GW (G0W0 from PBE) run on rhombohedral lanthanum aluminium oxide (R-3c, No. 167), +3% uniaxial strain along [0001] finished: computed smallest direct gap = 5.720 eV [experimental value: unstrained LaAlO3 (R-3c): band gap 5.6 eV (single crystal, optical measurement)]
PBEsol run on Al2Co4NbTi (Pmm2, No. 25) finished: volume = 12.5 Å³/atom
SevenNet-l3i5 (machine-learned potential) run on MnFe5Co (Cm), +1% biaxial strain in the (100) plane finished: volume = 11.6 Å³/atom
PBE+D3(BJ) run on alpha-zinc(II) chloride (remark: without LO-TO splitting) finished: highest zone-center phonon = 295 cm-1
PBE run on Nb3HfSi4 (Pmmm, No. 47), at 8 GPa finished: density of states within about 0.2 eV of the Fermi level = 0.472 states/eV per atom
r2SCAN run on ordered Si0.75Ge0.25O2 (P1, No. 1) finished: electron effective mass = 0.63 m_e
PBE run on LaTiSO6 (P312) finished: lattice constant a = 5.028 Å, lattice constant c = 5.126 Å, density = 4.658 g/cm³, mean distance to the nearest neighbour = 1.875 Å
PBEsol run on tantalum diarsenide (C2/m, No. 12), +0.8% biaxial strain in the (010) plane finished: volume = 17.9 Å³/atom
r2SCAN run on hcp platinum (remark: doubtful: it includes the strain energy of another functional's geometry) finished: energy relative to the fcc structure = 59.78 meV/atom
PBE+D3(BJ) run on InTe (C2/m), +1.5% biaxial strain in the (001) plane finished: volume = 30.6 Å³/atom [experimental value: unstrained InTe (Fm-3m): volume 29.22 Å³/atom (diffraction)]
LDA run on MoAl5 (R-3c) finished: density of states within about 0.4 eV of the Fermi level = 0.258 states/eV per atom
r2SCAN run on α-ThSi2-type lanthanum disilicide (I41/amd, No. 141) finished: lattice constant a = 4.371 Å, lattice constant c = 13.69 Å, density = 4.954 g/cm³, mean distance to the nearest neighbour = 2.603 Å, shortest distance from Si to its first shell of neighbours = 2.333 Å, longest distance from Si to its first shell of neighbours = 2.442 Å [experimental value: a = 4.27, c = 13.72 Å (Cc type (ThSi2)), density 5 g/cm³ (tetragonal, ThSi2 type)]